Computed values

ZrPt2Se3Te3 (space group P3m1)
functional: rVV10
elastic tensor component C33: 45.12 GPa
elastic tensor component C44: 22.72 GPa
Poisson's ratio from the Hill-averaged bulk and shear moduli: 0.255

Ta₃ZrVN₅ (space group P3m1)
functional: DFT-PBEsol
elastic tensor component C33: 804.9 GPa
elastic tensor component C44: 203.1 GPa
Poisson's ratio from the Hill-averaged bulk and shear moduli: 0.222
longitudinal acoustic velocity (polycrystalline average): 7.203 km s⁻¹
speed of sound (shear waves, polycrystal): 4.308 km s⁻¹
Debye temperature Θ_D from the average sound velocity: 648.9 K

Cs3KH4S4 (space group R3m)
functional: DFT-PBEsol
elastic tensor component C33: 11.31 GPa
elastic tensor component C44: 8.03 GPa
highest Γ-point phonon frequency of the simulation cell: 2572 1/cm
mixing energy relative to KHS and CsHS in the R3m structure: 14.46 meV/atom
Poisson's ratio from the Hill-averaged bulk and shear moduli: 0.372
longitudinal acoustic velocity (polycrystalline average): 2.427 km s⁻¹

α-Sc
functional: DFT (r2SCAN)
elastic tensor component C33: 96.84 GPa
elastic tensor component C44: 24.47 GPa
highest Γ-point phonon frequency of the simulation cell: 236.5 1/cm
Poisson's ratio from the Hill-averaged bulk and shear moduli: 0.284
longitudinal acoustic velocity (polycrystalline average): 5.556 km s⁻¹
speed of sound (shear waves, polycrystal): 3.052 km s⁻¹
lab value: C33 = 106.2 GPa (single crystal, 300 K), C44 = 27.2 GPa (α, close-packed hexagonal, single crystal, 300 K), Poisson's ratio = 0.279 (hcp, α, 298 K), longitudinal speed of sound = 5.57 km/s, transverse speed of sound = 3.07 km/s (polycrystal, transducer transit time)

NaBaTi₂O₆ (space group P4/mmm)
functional: DFT-PBEsol
elastic tensor component C33: 320.5 GPa
elastic tensor component C44: 89.35 GPa
Poisson's ratio from the Hill-averaged bulk and shear moduli: 0.255
longitudinal acoustic velocity (polycrystalline average): 7.870 km s⁻¹
speed of sound (shear waves, polycrystal): 4.516 km s⁻¹
Debye temperature Θ_D from the average sound velocity: 651.8 K

InB₃N₄ (space group P4̄m2)
functional: GFN1-xTB (tight binding)
elastic tensor component C33: 343.1 GPa
elastic tensor component C44: 122.9 GPa
Poisson's ratio from the Hill-averaged bulk and shear moduli: 0.238
longitudinal acoustic velocity (polycrystalline average): 9.513 km s⁻¹
speed of sound (shear waves, polycrystal): 5.574 km s⁻¹
Debye temperature Θ_D from the average sound velocity: 905.2 K

Mo₃STe₅ (space group P3m1)
functional: rVV10
elastic tensor component C33: 43.62 GPa
elastic tensor component C44: 7.59 GPa
Poisson's ratio from the Hill-averaged bulk and shear moduli: 0.280

CuAl₄InO₈ (space group R3m)
functional: DFT-PBEsol
elastic tensor component C33: 375.2 GPa
elastic tensor component C44: 63.95 GPa
Poisson's ratio from the Hill-averaged bulk and shear moduli: 0.306
longitudinal acoustic velocity (polycrystalline average): 7.668 km s⁻¹
speed of sound (shear waves, polycrystal): 4.050 km s⁻¹
Debye temperature Θ_D from the average sound velocity: 626.0 K